| formula | symmetry | method | remark | result | measured |
|---|---|---|---|---|---|
| lithium monoarsenide | P2$_{1}$/c | r²SCAN | - | computed E$_{g}$^dir 1.00 eV | - |
| C$_{6}$H$_{11}$N$_{9}$O$_{10}$ | P2$_{1}$ | r2SCAN+rVV10 | - | computed E$_{g}$^dir 2.60 eV | - |
| lanthanum polyphosphate | C222$_{1}$ | r²SCAN | - | computed E$_{g}$^dir 5.55 eV | - |
| Be2(BO3)(OH)·H2O | P1 | r2SCAN+rVV10 | - | computed E$_{g}$^dir 6.29 eV | - |
| FeSi-type RuSi | P213 | r²SCAN | - | computed E$_{g}$^dir 0.40 eV | band gap = 0.26 eV (electrical transport) |
| Ho$_{2}$Cu(SO$_{4}$)$_{2}$(TeO$_{3}$)$_{2}$ | P-1 | r²SCAN | 4f levels left out | computed E$_{g}$^dir 1.67 eV; bandgap calculated with spin–orbit coupling (SOC) 1.66 eV | - |
| Ca$_{3}$CrN$_{3}$ | Cmcm | r²SCAN | - | computed E$_{g}$^dir 0.45 eV | - |
| SrMnO3 | Pm-3m | r2SCAN+U | - | computed E$_{g}$^dir 0.83 eV | SrMnO3 (4H hexagonal perovskite, P63/mmc): band gap = 2.5 eV (film, UV-Vis transmission) |
| NaGdO2 | I41/amd | r²SCAN | - | computed E$_{g}$^dir 4.42 eV | - |
| cadmium hydroxide chloride | P6$_{3}$mc | r2SCAN+rVV10 | - | computed E$_{g}$^dir 3.09 eV | - |
| Eu2GeS4 | P21 | r²SCAN | - | computed E$_{g}$^dir 0.35 eV | - |
| orthorhombic perovskite potassium metaniobate | - | r²SCAN | - | computed E$_{g}$^dir 3.40 eV | - |